Simulation summary

r²SCAN+rVV10 predicts that dolomite-type BaTi(BO$_3$)$_2$ has a mass density of 4.24 g cm⁻³, a decomposition energy ΔE$_d$ (compound minus competing phases) of 8 meV per atom and a cohesive energy E$_c$ of 6.78 eV per atom.
r²SCAN gives LiBaSi$_2$BO$_7$ in C2 a V/N of 11.4 A^3/atom.
r²SCAN predicts that K$_2$WTcO$_6$ in P$\bar{6}$m2 has a maximum local magnetic moment of 1.30 μB, a magnetic polarization J of 0.00 T and an energy change from FM to the most stable non-FM ordering of -147 meV per magnetic atom.
r²SCAN predicts that GdF3 in Pnma (remark: the magnetic order is undecided) has a maximum local magnetic moment of 6.89 μB, a magnetic polarization J of 1.62 T and an energy change from FM to the most stable non-FM ordering of 0.0 meV per magnetic atom. As measured, it has a saturation moment per atom of 1.75 μB (powder, 2 K, VSM magnetometry).
r²SCAN+U predicts that CdCrF$_4$ in I4/mcm (remark: the magnetic order is undecided) has a magnetic moment per atom of 0.67 Bohr magnetons per atom.
r²SCAN+U+rVV10 gives Cs$_3$MnI$_5$ in I4/mcm an E$_{form}$ of -1.50 eV per atom.
r²SCAN+U predicts that Ra$_5$Mn$_2$O$_9$ in Imm2 has an E$_{form}$ of -2.47 eV per atom.
r²SCAN predicts that Ce$_3$Si$_2$ in P4/mbm has a mass density of 6.13 g cm⁻³, a decomposition energy ΔE$_d$ (compound minus competing phases) of 12 meV per atom, a cohesive energy E$_c$ of 4.89 eV per atom and a DOS(E$_F$) of 0.92 per eV per atom. Experimentally, it has a density of 5.979 g/cm³ (X-ray).
r²SCAN+rVV10 gives MnNiAs in P-62m an E$_{form}$ of -0.41 eV per atom.
r²SCAN predicts that KCrP$_2$Se$_7$ in C2 has a V/N of 28.1 A^3/atom.
r²SCAN predicts that Cl3RbSr in No. 62 has a magnetic moment per atom of 0.00 Bohr magnetons per atom.
r²SCAN+U gives MnTaO$_3$F in P4$_1$ a mass density of 6.90 g cm⁻³ and a decomposition energy ΔE$_d$ (compound minus competing phases) of 29 meV per atom.
r²SCAN+U gives RbCuCoF$_6$ in Cc an energy change from FM to the most stable non-FM ordering of -35 meV per magnetic atom.
r²SCAN+U gives CaYMn$_2$O$_6$ in P2$_1$/m a mass density of 5.14 g cm⁻³, a decomposition energy ΔE$_d$ (compound minus competing phases) of -3 meV per atom and a DOS(E$_F$) of 0.13 per eV per atom.
r²SCAN predicts that Ca$_2$CdIrO$_6$ in R$\bar{3}$ has a mass density of 6.20 g cm⁻³, a decomposition energy ΔE$_d$ (compound minus competing phases) of 31 meV per atom and a cohesive energy E$_c$ of 4.85 eV per atom.
r²SCAN gives NaLiCrAs in P4/nmm a maximum local magnetic moment of 3.93 μB, a magnetic polarization J of 0.00 T and an energy change from FM to the most stable non-FM ordering of -368 meV per magnetic atom.
HSE06 predicts that KAlTe$_2$ in I$\bar{4}$2d has a calculated electronic band gap of 3.04 eV.
r²SCAN+D4 predicts that (PCl$_3$)(POCl$_3$) in P$\bar{1}$ has a V/N of 26.4 A^3/atom.
r²SCAN predicts that NaBeAs in I4$_1$md (no spin) has a V/N of 17.8 A^3/atom. Experiment gives NaBeAs (P63/mmc) a volume of 18.85 Å³/atom (diffraction).
r²SCAN gives RbSm$_2$CuSe$_4$ in Cmcm an E$_{form}$ of -1.76 eV per atom.
r²SCAN+rVV10 gives TlAg$_2$PSe$_4$ in I$\bar{4}$2m a calculated electronic band gap of 0.83 eV.
r²SCAN+rVV10 gives Na$_2$MnCl$_6$ in R$\bar{3}$ a maximum local magnetic moment of 2.92 μB, a magnetic polarization J of 0.17 T and an energy change from FM to the most stable non-FM ordering of 0.0 meV per magnetic atom.
HSE06 gives BaLa$_2$S$_6$ in Pmn2$_1$ a calculated electronic band gap of 2.09 eV.
the learned potential PET-MAD, at its own relaxed structure and not DFT's predicts that Na$_2$Rh$_2$Zn$_4$P$_5$ in I4/mmm has an equilibrium volume predicted by a machine-learned interatomic potential of 18.59 A^3/atom, a MLIP formation energy (MLIP-relaxed structures) of -0.487 eV per atom and an energy relative to competing phases from a machine-learning potential at its own optimized geometries of 93 meV per atom.
r²SCAN+rVV10 gives Rb2Se3 in Cmc21 a magnetic moment per atom of 0.00 Bohr magnetons per atom.
PBE predicts that Cu$_2$SeS$_4$ in C2 has a V/N of 31.0 A^3/atom.
r²SCAN+D4 gives claudetite II (As$_2$O$_3$) a calculated minimum direct energy gap of 4.11 eV. In the lab, it shows a band gap of 4.0 eV (monoclinic).
HSE06 predicts that Cs$_2$NaVS$_4$ in Fddd has a calculated electronic band gap of 2.72 eV.
r²SCAN+U predicts that MoP$_2$O$_7$ in P2$_1$ (element: Li) has a mean binding energy of Li in the voids of 3.57 eV per atom, a mean voltage on filling with Li of 3.57 V, a swelling on filling with Li of 0.4 %, an energy above rivals once filled with Li of -24 meV per atom and a mean voltage of filling it with Li of 3.57 V.
r²SCAN gives pseudobrookite-type Al$_2$TiO$_5$ a K$_0$ of 203 GPa.
r²SCAN, quasi-harmonic to first order predicts that thortveitite-type Lu$_2$Si$_2$O$_7$ has a r2SCAN-calculated average linear thermal expansivity at room temperature of 2.1 10⁻⁶/K, an average linear thermal expansion coefficient from 300 to 1000 K calculated with r2SCAN of 3.3 10⁻⁶/K and a r2SCAN Grüneisen parameter γ at room temperature of 0.43. Experimentally, it has a linear thermal expansion coefficient of 5.4 10⁻⁶/K (polycrystal, 295 to 1523 K, dilatometry up to 1250 °C).
the learned potential PET-MAD (on structures that it relaxed and DFT didn't) gives Zr2Ta2WC5 in P63/mmc (ion: Cu, by: interstitial) a MLIP-predicted E$_m$(Cu_i) of 2.07 eV.